compound	space group	case	theory	remark	result	experiment
triclinic TaHf₄VC₆	P1	neutral hafnium monovacancy (site 2 of 4), 36-atom host supercell	mBEEF	-	density of states within about 0.4 eV of the Fermi energy 0.239 states/eV per atom	-
orthorhombic Pt₃WRe₂Hf₆	Cmmm	-	HSE06	-	ΔEf -0.78 eV per atom	-
(010) monoclinic ordered CdS₀.₄Se₀.₂Te₀.₄ surface	Cm	6.5 Å slab	HSE06	-	surface energy 0.31 J m⁻²	-
cubic V₃Zr₃C	Fd3̄m	silicon-on-carbon substitution, on 1 of 4 sublattice sites	r²SCAN	-	substitution energy 1.83 eV	-
MgZnO2	Pmma	(100) surface, 14.8 Å film	HSE12	-	theoretical energy gap 4.50 eV	Mg0.5Zn0.5O (alloy): band gap = 4.5 eV (film)
cubic PdV₂	Fd3̄m	neutral hydrogen interstitial, vanadium-rich, 24 atoms/cell	optB88-vdW	doubtful: it includes the strain energy of another functional's geometry	E_form 0.29 eV	-
monoclinic Pt₃HfS₂Se₆	Cm	neutral selenium monovacancy (site 4 of 6), 24 atoms per supercell, pure elements as reference	r2SCAN+D3(BJ)-ATM	doubtful: it includes the strain energy of another functional's geometry	E_form 2.16 eV	-
monoclinic Co₃C₂Se₂O₁₀	C2/m	iron-on-cobalt substitution (site 1 of 2), on 1 of 6 sublattice sites	PBEsol0	doubtful	theoretical maximum gap around the Fermi energy 3.069 eV	-
monoclinic VZrSe₄	P2₁	neutral zirconium antisite on the vanadium site, 24-atom host supercell	GGA-PBEsol	-	mean radial displacement of the defect's first coordination shell (positive outward) 0.113 Å; largest host-atom relaxation distance 0.222 Å	-
triclinic W₂O₃I₂Br₂	P1	-	r2SCAN+rVV10	-	mean atomic volume 24.5 Å³/atom	-
CaAuBi2	P4/nmm	(101) surface, 12.6 Å film	HSE06	-	density of states within about 0.2 eV of the Fermi energy 0.312 states/eV per atom	-
α-Mg₃N₂	-	indium-on-magnesium substitution, on 1 of 24 sublattice sites	HSE06	-	theoretical maximum gap around the Fermi energy 2.241 eV; theoretical energy of the lowest unoccupied state relative to the highest occupied state 0.000 eV	undoped Mg3N2 (anti-bixbyite, Ia-3): band gap = 2.8 eV
(010) orthorhombic Al₄CuRu₄Nb surface	Amm2	8.4 Å slab	HSE06	-	density of states within about 0.2 eV of the Fermi energy 0.330 states/eV per atom	-
orthorhombic CuLaBaTe₃	Pnma	-	GW (G0W0@r2SCAN)	-	theoretical maximum gap around the Fermi energy 1.345 eV; theoretical energy of the lowest unoccupied state relative to the highest occupied state 1.345 eV	-
monoclinic Sc₆As₅Se	C2/m	-	r²SCAN	-	lattice parameter along the a axis 6.702 Å; length of lattice vector b 11.61 Å; unit-cell edge length c 6.703 Å	-
tetragonal Pt₂Mg	I4₁/amd	aluminum-on-magnesium substitution, on 1 of 8 sublattice sites	r2SCAN+rVV10	-	density of states within about 0.4 eV of the Fermi energy 0.393 states/eV per atom	-
PtV2Se6	C2/m	-	rVV10	without LO-TO splitting	top zone-centre optical mode 297 cm⁻¹	-
rhombohedral InZn₂Sr	R3m	-	HSE06	doubtful: it includes the strain energy of another functional's geometry	ΔEf -0.24 eV per atom	-
rutile HfO₂	-	neutral hafnium monovacancy, 24-atom host supercell	r²SCAN	-	mean radial displacement of the defect's first coordination shell (positive outward) 0.167 Å; largest host-atom relaxation distance 0.174 Å	-
(100) tetragonal Zn₃BeTe₄ surface	I4̄2m	8.9 Å slab	GGA-PBEsol	-	theoretical energy gap 0.87 eV	-
(100) tetragonal Be₂RaP₂ surface	I4/mmm	9.4 Å slab	HSE06	-	average nearest-neighbour interatomic distance 2.382 Å; film thickness (nucleus to nucleus) 7.674 Å; minimum nearest-neighbour distance 2.109 Å	-
rhombohedral Nb₃ZrC₃	R3m	neutral zirconium monovacancy, 28-atom host supercell	r²SCAN	-	mean radial displacement of the defect's first coordination shell (positive outward) 0.012 Å; largest host-atom relaxation distance 0.125 Å	-
Mg3BN3	P63/mmc	-	GGA-PBEsol	-	lattice parameter along the a axis 3.536 Å; unit-cell edge length c 16.03 Å	a = 3.545, c = 16.035 Å (diffraction)
Cu3Ge	P63/mmc	Li substituting for Cu, 1 in 18	SevenNet-0 (machine-learned potential)	-	substitution energy -0.56 eV	-